Cu2ZnTiSe4 (I-42m) by r²SCAN → mean electron effective mass 1.17 m_e
TaMoCuAl5 (P4/mmm) by GGA-PBEsol (remark: without LO-TO splitting) → highest zone-center phonon frequency 372 cm-1
TaN (P6_3mc) by GGA-PBE → density of states within about 0.2 eV of the Fermi level 0.196 states/eV per atom
Pb2SnTiO6 (P4mm), +2.4% uniaxial strain along [110] by PBE0 → calculated smallest direct gap 3.963 eV
CuGaS2 (P3m1), +1% biaxial strain in the (10-10) plane by GGA-PBE → energy relative to the unstrained cell 1.457 meV/atom, mean in-plane stress, positive in tension 1.187 GPa
zincblende CdTe, -0.5% biaxial strain in the (110) plane by GW (G0W0 from PBE) → calculated smallest direct gap 1.461 eV; vs observed: unstrained CdTe (β, F-43m): band gap 1.44 eV (300 K)
Sn7Si (Cm), +1.5% biaxial strain in the (001) plane by GGA-PBEsol → longest distance from Si to its first shell of neighbours 2.699 Å, strain normal to the (001) plane -1.220 %
InGaNAs (P3m1), +1% biaxial strain in the (11-20) plane, other dimensions held by GGA-PBEsol → density of states within about 0.2 eV of the Fermi level 0.114 states/eV per atom, energy relative to the unstrained cell 1.923 meV/atom, mean in-plane stress, positive in tension 2.003 GPa
FeTaO2Se2 (Cmmm) by GGA-PBEsol (remark: not the ground state) → net magnetic moment 0.00 μB/atom
GeSi2N4 (Pm) by GGA-PBEsol → formation energy -0.85 eV/atom
ZnC2Se2 (Pc), on the lattice of CdC2Se2 by GGA-PBEsol → calculated band gap 0.00 eV
HfNb7C2N6 (Pmm2) by r²SCAN → volume 11.0 Å³/atom
Er2Ni12P7 (P-6) by GGA-PBE → volume 12.3 Å³/atom
Ag2O3 (Fdd2), -1.5% uniaxial strain along [001], other dimensions held by GGA-PBEsol → calculated band gap 0.42 eV
Na2La2Ti3O10 (I4/mmm), +3% biaxial strain in the (001) plane by GGA-PBEsol → energy relative to the unstrained cell 16.85 meV/atom, mean in-plane stress, positive in tension 7.308 GPa
In2GaAs3 (Imm2) by PET-OMat-S (machine-learned potential) → volume 27.6 Å³/atom
HfPtSe4 (P2/m) by PET-OMat-S+D3(BJ) (machine-learned potential) → volume 22.6 Å³/atom
Ta2TiC2 (R-3m) by GGA-PBEsol → formation energy -0.81 eV/atom
Pt3Fe2Ni5 (P4/mmm), on the lattice of Mn3Fe2Ni5 by GGA-PBEsol → density of states within about 0.2 eV of the Fermi level 1.146 states/eV per atom, spin polarisation near the Fermi level -20.27 %, largest spin moment on one atom 2.770 μB
RbKMnF4 (I4mm), +1.5% biaxial strain in the (100) plane by GGA-PBE → volume 18.4 Å³/atom
Pb2SSe (Pmmn), at 1.5 GPa by rVV10 → density 7.751 g/cm³, mean distance to the nearest neighbour 2.991 Å, mean distance from the Pb site to its 3 nearest neighbours 3.022 Å
Ta2O5 (Cm) by GGA-PBEsol → volume 12.8 Å³/atom; vs observed: Ta2O5 (Pmmm): volume 12.73 Å³/atom (diffraction)
tetragonal BaO2 (I4/mmm), +2% uniaxial strain along [100], other dimensions held by WC → hole mass (harmonic mean over directions) 2.913 m_e, energy relative to the unstrained cell 2.467 meV/atom, uniaxial stress, positive in tension 2.663 GPa
Zr2VPd3Si3 (Amm2) by GGA-PBE → density of states within about 0.2 eV of the Fermi level 0.480 states/eV per atom, largest spin moment on one atom 0.997 μB